| crystal | space group | system | experiment | functional | remark | result |
|---|---|---|---|---|---|---|
| LaY4Cu | P4/mmm | - | - | SG4 | - | DOS within ~0.2 eV of EF 1.541 states/eV per atom |
| CuSiO3 | Pmma | - | CuSiO3 (R-3): volume = 15.50 Å³/atom (diffraction) | r2SCAN+D3(BJ) | not the ground state | average volume per atom 11.2 Å³/atom |
| Hf2CdN | Cmcm | - | - | PET-OMat-S (machine-learned potential) | without LO-TO splitting | highest optical phonon frequency at Γ 537 cm^-1 |
| MgSnN2 | R3m | - | MgSnN2 (alloy, Fm-3m): band gap = 2.3 eV | DFT-PBEsol | - | calculated bandgap 0.00 eV |
| TaWIr6 | P-6m2 | - | - | HISS+SOC | - | calculated bandgap 0.00 eV |
| ordered Cd0.5Zn0.5Rh | Fm-3m | - | - | HISS | doubtful | Fermi velocity averaged over the Fermi surface 8.672 10⁵ m/s |
| ordered Hg0.5Zn0.5Te | P-4m2 | (001) in-plane biaxial strain of -1.5% | - | DFT-PBEsol | - | strain energy Es 2.329 meV/atom; mean in-plane normal stress in the tension-positive convention -0.796 GPa |
| TaW2B6 | R-3m | under uniaxial strain of -1% in the [11-20] direction | - | DFT (LDA) | - | DOS within ~0.2 eV of EF 0.306 states/eV per atom |
| As4Se4IBr3 | Cm | - | - | HSE06+D3(BJ) | - | bulk modulus 25 GPa |
| AlGeTe2 | R-3m | - | - | DFT-PBEsol | without LO-TO splitting | highest optical phonon frequency at Γ 238 cm^-1 |
| ScCuOS | P4/nmm | - | - | DFT (r2SCAN) | - | calculated Eg^dir 1.894 eV |
| Sb6O8S | R-3 | - | - | DFT (LDA) | - | average volume per atom 16.6 Å³/atom |
| LaCaCu2Ga2 | P-3m1 | - | - | r2SCAN+D3(BJ)+SOC | - | DOS within ~0.2 eV of EF 0.797 states/eV per atom |
| Ga2AlAs3 | C222 | - | - | PBEsol+D3 | doubtful: it includes the strain energy of another functional's geometry | formation energy -0.37 eV/atom |
| Mg2SnSe4 | I-42m | - | - | DFT-PBEsol | - | bulk modulus 24 GPa |
| gray As | R-3m | -1% uniaxial strain along [11-20] | unstrained As (amorphous): band gap = 1.18 eV (300 K) | DFT (LDA) | - | calculated bandgap 0.00 eV |
| AgIn2SnBi | P3m1 | - | - | DFT-PBEsol | - | bulk modulus 52 GPa |
| Ta5Mo2 | R-3m | - | - | hybrid DFT (HSE06) | - | calculated bandgap 0.00 eV |
| Y2ScMg | P4mm | - | - | PET-OMat-S (machine-learned potential) | - | lowest optical phonon frequency at Γ (imaginary shown as negative) 96.68 cm^-1 |
| RuNi3Si8 | Pm-3m | +2.4% biaxial strain in the (001) plane | - | hybrid DFT (HSE06) | - | calculated bandgap 0.00 eV |
| Lu2PbI2 | R-3m | (0001) in-plane biaxial strain of -1.5% | - | rVV10 | - | DOS within ~0.2 eV of EF 0.202 states/eV per atom; strain energy Es 3.303 meV/atom; mean in-plane normal stress in the tension-positive convention -0.922 GPa |
| Hf3Co4Zn | R-3m | - | - | DFT (r2SCAN) | - | total magnetic moment per atom 0.27 Bohr magnetons per atom |
| 3R-AgInO2 | - | +1.6% (11-20) biaxial strain, out-of-plane dimension fixed | - | r2SCAN-L | - | strain energy Es 6.891 meV/atom; mean in-plane normal stress in the tension-positive convention 4.645 GPa |
| Pt2PdGa | Fmmm | - | - | vdW-DF3-opt1 | doubtful: it includes the strain energy of another functional's geometry | formation energy -0.46 eV/atom |